Task: estimate the r²SCAN result for a V8TlSe14S2(010) slab in Pmm2.
Answer: surface energy 0.06 J/m²

Q: What does r²SCAN give for PtAg3 in Pm-3m?
A: The rigidity modulus is 36 GPa and the Young's modulus (Y) is 99 GPa.

Q: What does r²SCAN give for V3KO8 in P21/m?
A: The mean atomic volume is 13.3 Å3/atom.

Q: What does LDA give for Cs11Sb3O13 in P1 (compare: mixture)?
A: The V0 (LDA) is 25.30 Å3/atom and the LDA formation energy is -1.694 eV atom⁻¹.

Task: estimate the BEEF-vdW result for the point defect H_i in wurtzite-derived BeSiN2.
Answer: net spin moment change of the simulation cell after inserting one hydrogen atom 1 μB

Task: estimate the r²SCAN result for MgP2 in Pna21.
Answer: ρ 2.07 g/cm³, signed distance to the hull of all other phases (positive above) 63 meV/atom and cohesive energy Ec 3.31 eV atom⁻¹

Task: estimate the r²SCAN result for an AlGa4BeIr6(100) slab in P4mm.
Answer: surface energy 1.75 J/m²

Task: estimate the r²SCAN result for a Ti8P9(100) slab in C2/m.
Answer: work function φ 4.70 eV

Q: What does r²SCAN give for a V3Cr2Sc3Co4O16(010) slab in P21?
A: The surface energy is 1.33 J/m².

Q: What does r²SCAN give for K2Y4C7N14 in C2/m?
A: The weighted surface energy of the Wulff shape is 0.41 J/m², the relative area of the most exposed facet family in the Wulff construction is 52 %, the flatness of the equilibrium crystal shape is 2.13, the crystal elongation from the Wulff construction is 1.63, the equilibrium crystal shape (ECS) sphericity Ψ is 0.75 and the formation energy at a particle size of 5 nm is -0.806 eV atom⁻¹.

As measured, TaInSr2O6 (P21/c) has a volume of 13.35 Å³/atom (diffraction).
Task: estimate the HSE06 result for double perovskite TaInSr2O6.
Answer: mean atomic volume 13.4 Å3/atom

Task: estimate the r²SCAN+rVV10 result for Zn2GeSiAs4 in I-4.
Answer: E_form -0.24 eV atom⁻¹

Q: What does r²SCAN, against HSE06's band edges give for the point defect Na_i in stishovite (SiO2) in P42/mnm?
A: The donor depth below Ec is 1.97 eV and the ionisation energy of the defect's deepest level with respect to the closer band edge is 1.97 eV.

Q: What does r²SCAN+rVV10 give for ZnCdCuTe3 in Cm?
A: The incompressibility is 52 GPa.

Q: What does an optimally tuned hybrid (PBE-based) give for NaSc8N4H7F20 in Pm?
A: The optimally tuned αSR is 30.1 % and the spatial spread of the Wannier orbital on which the hybrid functional is tuned is 2.01 Å².

Q: What does r²SCAN+rVV10 give for In8As7PS32 in P-4?
A: The mean atomic volume is 25.1 Å3/atom.